{"compound": "Ba2VO4", "space_group": "I4/mmm", "system": "+1% biaxial strain in the (100) plane", "method": "MACE-MPA-0 (machine-learned potential)", "energy relative to the unstrained cell [meV/atom]": 1.457, "mean in-plane stress, positive in tension [GPa]": 1.466}
{"compound": "CsRbN3I", "space_group": "P4212", "method": "r2SCAN+D3(BJ)", "formation energy [eV per atom]": -0.81}
{"compound": "Al2PSb", "space_group": "Pmc21", "system": "-0.5% biaxial strain in the (001) plane", "method": "PET-OMat-S+D3(BJ) (machine-learned potential)", "energy relative to the unstrained cell [meV/atom]": 0.576, "mean in-plane stress, positive in tension [GPa]": -0.768}
{"compound": "AuAg3Li4S4", "space_group": "C2/m, no. 12", "method": "r2SCAN meta-GGA", "mean distance from Ag to its 2 nearest neighbours [Å]": 2.402, "mean distance from Au to its 2 nearest neighbours [Å]": 2.335}
{"compound": "W6PtAg", "space_group": "Pm-3", "method": "PET-OMAD-S (machine-learned potential)", "shear modulus (Hill average) [GPa]": 79.92, "Young's modulus (Hill average) [GPa]": 219.3, "elastic constant C11 [GPa]": 525.7, "elastic constant C12 [GPa]": 166.1, "elastic constant C44 [GPa]": 43.17, "Poisson's ratio (Hill average)": 0.372}
{"compound": "Cu2MoWTa4", "space_group": "Amm2, no. 38", "method": "DFT (PBEsol)", "bulk modulus [GPa]": 221}
{"compound": "wurtzite GaN", "space_group": "P63mc", "method": "DFT (PBEsol)", "calculated band gap [eV]": 1.87, "observed": "band gap 3.51 eV (wurtzite, 2 K)"}
{"compound": "BaSn2O3", "space_group": "Imma", "method": "HSE06 hybrid DFT", "calculated band gap [eV]": 1.29}